formula	symmetry	system	theory	result	experiment
RuRh3Ga4	No. 123	-	r2SCAN	DOS near E_F (about ±0.2 eV) 0.243 states/eV per atom	-
TaIr2In	No. 225	-	r2SCAN	DOS near E_F (about ±0.2 eV) 1.122 states/eV per atom; ⟨v_F⟩ 2.701 10⁵ m/s	-
Sb3Al2PAs4	R3m	-	WC	DOS near E_F (about ±0.2 eV) 0.345 states/eV per atom	-
indium(I) sulfide (In2S)	No. 164	-	HSE06	DOS near E_F (about ±0.2 eV) 0.265 states/eV per atom; ⟨v_F⟩ 8.808 10⁵ m/s	-
Hf4GaC2Se	No. 187	-	HSE06	DOS near E_F (about ±0.2 eV) 0.156 states/eV per atom	-
Ti5Te	No. 65	-	LDA	DOS near E_F (about ±0.2 eV) 1.367 states/eV per atom	-
Cu3PTe4	No. 215	-	HISS	DOS near E_F (about ±0.2 eV) 0.116 states/eV per atom; polycrystalline shear modulus in the Voigt-Reuss-Hill approximation 24.64 GPa; isotropic Young's modulus in the Voigt–Reuss–Hill (VRH) scheme 64.67 GPa; elastic stiffness coefficient c11 78.65 GPa; elastic stiffness coefficient c12 46.79 GPa; elastic stiffness coefficient c44 33.01 GPa	-
CdO	Fm-3m	-	optB88-vdW	DOS near E_F (about ±0.2 eV) 0.254 states/eV per atom; ⟨v_F⟩ 2.200 10⁵ m/s	-
Mg3GeN	No. 221	-	AM05	DOS near E_F (about ±0.2 eV) 0.564 states/eV per atom	-
nickel monosilicide (NiSi)	No. 12	-	r2SCAN	DOS near E_F (about ±0.2 eV) 0.382 states/eV per atom; ⟨v_F⟩ 8.002 10⁵ m/s; polarization-averaged intraband plasma energy 7.435 eV; bulk resistivity × MFP, directional mean 7.533 10⁻¹⁶ Ω m²	NiSi (Pnma): plasma energy = 3.8 eV (Drude fit to optical constants)
Ca2NiP	No. 38	-	PBEsol	DOS near E_F (about ±0.2 eV) 0.670 states/eV per atom; ⟨v_F⟩ 2.534 10⁵ m/s; polycrystalline shear modulus in the Voigt-Reuss-Hill approximation 28.67 GPa; isotropic Young's modulus in the Voigt–Reuss–Hill (VRH) scheme 73.44 GPa; polarization-averaged intraband plasma energy 2.701 eV; bulk resistivity × MFP, directional mean 21.95 10⁻¹⁶ Ω m²	-
V7Cr	No. 139	+1.5% biaxial strain in the (001) plane	PBEsol	DOS near E_F (about ±0.2 eV) 1.586 states/eV per atom; strain energy per atom 5.612 meV atom⁻¹; mean in-plane stress σ_∥ (positive = tensile) 4.356 GPa	-
CuGe2Te3	No. 44	-	HSE06	DOS near E_F (about ±0.2 eV) 0.262 states/eV per atom	-
AuSnBi	P3m1	-	PBEsol	DOS near E_F (about ±0.2 eV) 0.463 states/eV per atom; ⟨v_F⟩ 10.76 10⁵ m/s	-
CuAg	No. 191	-	HSE06	DOS near E_F (about ±0.2 eV) 0.266 states/eV per atom	-
SrAu3Ag2	No. 191	-	vdW-DF-cx	DOS near E_F (about ±0.2 eV) 0.394 states/eV per atom	-
TiNb2RuN4	Pmm2	-	HSE06	DOS near E_F (about ±0.2 eV) 0.169 states/eV per atom	-
TaWMo	No. 38	-	HSE06	DOS near E_F (about ±0.2 eV) 0.389 states/eV per atom	-
TiMoGe2Si2	C2	-	PBEsol	DOS near E_F (about ±0.2 eV) 0.445 states/eV per atom; polycrystalline shear modulus in the Voigt-Reuss-Hill approximation 110.1 GPa; isotropic Young's modulus in the Voigt–Reuss–Hill (VRH) scheme 269.4 GPa; polarization-averaged intraband plasma energy 3.175 eV; bulk resistivity × MFP, directional mean 18.65 10⁻¹⁶ Ω m²; Poisson's ratio ν_H in the Hill approximation 0.223	-
BaPdAs2	No. 63	-	LDA	DOS near E_F (about ±0.2 eV) 0.363 states/eV per atom	-
LaAgTe	No. 129	+1.5% uniaxial strain along [100]	r2SCAN+SOC	DOS near E_F (about ±0.2 eV) 0.218 states/eV per atom; strain energy per atom 0.909 meV atom⁻¹; uniaxial tensile stress (negative in compression) 0.612 GPa	-
NiRh2	Immm	-	HSE06	DOS near E_F (about ±0.2 eV) 1.076 states/eV per atom; ⟨v_F⟩ 3.706 10⁵ m/s	-
V2Ga	No. 139	-	r2SCAN	DOS near E_F (about ±0.2 eV) 0.847 states/eV per atom; ⟨v_F⟩ 2.894 10⁵ m/s; polycrystalline shear modulus in the Voigt-Reuss-Hill approximation 92.12 GPa; isotropic Young's modulus in the Voigt–Reuss–Hill (VRH) scheme 234.4 GPa; elastic stiffness coefficient c11 255.7 GPa; elastic stiffness coefficient c12 158.6 GPa	-
Ir2MgAl	No. 123	-	PBEsol	DOS near E_F (about ±0.2 eV) 0.305 states/eV per atom; ⟨v_F⟩ 7.861 10⁵ m/s; polycrystalline shear modulus in the Voigt-Reuss-Hill approximation 110.4 GPa; isotropic Young's modulus in the Voigt–Reuss–Hill (VRH) scheme 278.1 GPa; elastic stiffness coefficient c11 332.5 GPa; elastic stiffness coefficient c12 135.9 GPa	-
FeB-type hafnium monosilicide	No. 62	+1.5% biaxial strain in the (100) plane, other dimensions held	PBEsol	DOS near E_F (about ±0.2 eV) 0.224 states/eV per atom; strain energy per atom 8.531 meV atom⁻¹; mean in-plane stress σ_∥ (positive = tensile) 5.292 GPa	-
Au3AgZn4	No. 166	at 5 GPa	PBEsol	DOS near E_F (about ±0.2 eV) 0.233 states/eV per atom	-
Sr2Y	No. 166	on the lattice of Sr2Ca	PBEsol	DOS near E_F (about ±0.2 eV) 2.307 states/eV per atom; ⟨v_F⟩ 1.430 10⁵ m/s; polarization-averaged intraband plasma energy 1.844 eV; intraband plasma energy for polarisation parallel to the basal plane 1.730 eV; c-axis Drude plasma frequency 2.053 eV; bulk resistivity × MFP, directional mean 24.01 10⁻¹⁶ Ω m²	-
ZrNbV4	No. 216	-	rVV10	DOS near E_F (about ±0.2 eV) 1.806 states/eV per atom	-
LaNiGe	No. 187	-	optPBE-vdW	DOS near E_F (about ±0.2 eV) 0.953 states/eV per atom; ⟨v_F⟩ 2.872 10⁵ m/s	-
CaZn2Al2	No. 123	-	PBEsol	DOS near E_F (about ±0.2 eV) 0.291 states/eV per atom; polycrystalline shear modulus in the Voigt-Reuss-Hill approximation 47.07 GPa; isotropic Young's modulus in the Voigt–Reuss–Hill (VRH) scheme 114.8 GPa; elastic stiffness coefficient c11 132.0 GPa; elastic stiffness coefficient c12 20.75 GPa; elastic stiffness coefficient c13 47.84 GPa	-
C49 titanium disilicide	-	+4.5% uniaxial strain along [001]	PBEsol	DOS near E_F (about ±0.2 eV) 0.278 states/eV per atom; strain energy per atom 22.18 meV atom⁻¹; uniaxial tensile stress (negative in compression) 11.15 GPa	-
CdNbPt2	No. 123	-	BEEF-vdW	DOS near E_F (about ±0.2 eV) 0.442 states/eV per atom; ⟨v_F⟩ 5.843 10⁵ m/s	-